Benchmark for K2LiAlF6 (R-3m)

### Volume
| source | value | notes |
|---|---|---|
| PBE | 13.21 Å³/atom | calculated |
| expt. | 12.56 Å³/atom | diffraction |